Calculated properties

Calculations on monoclinic TiBeO$_{3}$ (Cc, #9) with r2SCAN yield a formation enthalpy of -3.07 eV per atom.
Calculations on HfTa2Ge2 (P4/mbm) (element: Ge) with a learned potential, harmonic, on a structure that the potential relaxed and DFT didn't yield a lowest Γ-point optical phonon frequency from a machine-learned potential (negative if imaginary) of 88 cm-1, a highest Γ-point phonon frequency without LO-TO splitting (machine-learning potential) of 275 cm-1, a lowest phonon frequency at cell-doubling wavevectors from a machine-learning potential (negative if imaginary) of 62 cm-1, a wavenumber of the largest imaginary mode from a machine-learned force field (written as negative, 0 if absent) of 0 cm-1, a maximum phonon frequency (machine-learning potential) of 278 cm-1 and an average vibrational frequency calculated with a machine-learned force field of 166 cm-1.
Calculations on CaLuC4 (C2/m) with r2SCAN, for the best-conducting or the mean polarisation yield a lowest plasmon energy for the most conductive or the average polarisation of 2.53 eV.
With phonons alone in r2SCAN, at 300 K, we obtain for ThTl3 (Pm-3m) a 300 K mean free path of conduction electrons of 8.9 nm.
With optB86b-vdW, we obtain for 1T-TaSe$_{2}$ a ρ$_{calc}$ of 8.61 g/cm^3, an energy above the convex hull of competing phases of 20 meV atom⁻¹ and a density of states at the Fermi energy of 0.52 per eV per atom. When it is measured, the density is 8.569 g/cm³ (1T).
Calculations on orthorhombic ScCuBaSe$_{3}$ (Cmcm, #63) with r2SCAN yield a magnetic moment of 0.00 μB per atom.
With r2SCAN, we obtain for tetragonal AuPdLi$_{2}$ (I4/mmm, #139) an electron-phonon resistivity at 300 K of 3.7 μΩ-cm.
Calculations on cubic Pd$_{2}$LiSb (Fm$\bar{3}$m, #225) with r2SCAN, from the Fermi surface yield a ⟨ħω_p⟩ of 6.96 eV.
Calculations on monoclinic CoPS$_{4}$ (C2/m, #12) with r2SCAN+rVV10 yield a ρ$_{calc}$ of 3.25 g/cm^3, an energy above the convex hull of competing phases of -3 meV atom⁻¹ and an atomization energy per atom of 3.84 eV per atom.
With r2SCAN, we obtain for monoclinic MoInCuO$_{5}$ (C2, #5) a ρ$_{calc}$ of 5.19 g/cm^3, an energy above the convex hull of competing phases of 170 meV atom⁻¹ and an atomization energy per atom of 4.83 eV per atom.
Calculations on orthorhombic ZnBa$_{2}$Se$_{3}$ (Pnma, #62) with r2SCAN+rVV10 yield an average volume per atom of 29.5 A^3/atom.
With PBEsol, we obtain for tetragonal In$_{2}$TeSe$_{2}$ (I4$_{1}$md, #109) (gap: own, wavelength: 589, thickness: 500) a calculated energy of the absorption threshold above the fundamental gap of 0.07 eV, a calculated Kane energy at the minimum direct band gap of 4.60 eV, a polarization anisotropy of the absorption onset of 0.51 eV, an absorption coefficient at 589 nm of 5.51 per μm, a theoretical maximum solar cell efficiency for a film 500 nm thick of 29.9 % and a refractive index at 589 nm of 3.28.
Calculations on orthorhombic LaAsS (Pnma, #62) with r2SCAN yield an average volume per atom of 24.0 A^3/atom.
With PBEsol with the coupling to phonons, we obtain for rhombohedral InPbTe$_{2}$ (R$\bar{3}$m, #166) a Sommerfeld coefficient of 7.78 mJ/(mol K²).
Calculations on trigonal AsTeI (P3m1, #156) with r2SCAN+D4 yield a calculated electronic band gap of 1.19 eV.
With HSE06, we obtain for monoclinic InCs$_{2}$Cl$_{4}$ (C2/m, #12) a calculated E$_{g}$^dir of 2.32 eV.
Calculations on tetragonal CoK$_{3}$O$_{4}$ (I$\bar{4}$2m, #121) with r2SCAN+U yield an average volume per atom of 18.0 A^3/atom.
With r2SCAN, from the Fermi surface, we obtain for LaNiIn4 (Cmcm) a ⟨ħω_p⟩ of 4.14 eV.
Calculations on B2 RuZr with r2SCAN yield a solar absorptance of a flat surface of 45 %, a quasi-static Q$_{LSPR}$ (−ε$_{1}$/ε$_{2}$) at 633 nm of 0.00, a R(633 nm) of 54 %, a light transmittance τ$_{v}$ of a layer of thickness 10 nm under daylight illumination of 22 %, a polarization contrast in reflectance at 633 nm of 0 points and an average interband ε$_{2}$ from 800 to 2500 nm of 29.4.
With r2SCAN+rVV10, we obtain for cubic InI (Pm$\bar{3}$m, #221) an average volume per atom of 36.0 A^3/atom. As measured, InI (Cmcm) has a volume of 37.35 Å³/atom (diffraction).
With r2SCAN+rVV10, we obtain for orthorhombic CaRa$_{2}$Cl$_{6}$ (Immm, #71) a ρ$_{calc}$ of 4.15 g/cm^3, an energy above the convex hull of competing phases of 56 meV atom⁻¹ and an atomization energy per atom of 4.35 eV per atom.
With a learned potential, harmonic, on a structure that the potential relaxed and DFT didn't, we obtain for rhombohedral MoPbCa$_{2}$O$_{6}$ (R3, #146) a lowest Γ-point optical phonon frequency from a machine-learned potential (negative if imaginary) of 94 cm-1, a highest Γ-point phonon frequency without LO-TO splitting (machine-learning potential) of 798 cm-1, a lowest phonon frequency at cell-doubling wavevectors from a machine-learning potential (negative if imaginary) of 53 cm-1, a wavenumber of the largest imaginary mode from a machine-learned force field (written as negative, 0 if absent) of 0 cm-1, a maximum phonon frequency (machine-learning potential) of 831 cm-1 and an average vibrational frequency calculated with a machine-learned force field of 326 cm-1.
With HSE06, we obtain for B-Ta2O5 (C2/c) a magnetic moment of 0.00 μB per atom.
With r2SCAN, from the optical spectrum, we obtain for cubic Al$_{16}$Ir$_{7}$Sc$_{6}$ (Fm$\bar{3}$m, #225) a conduction-electron plasma energy of 2.06 eV.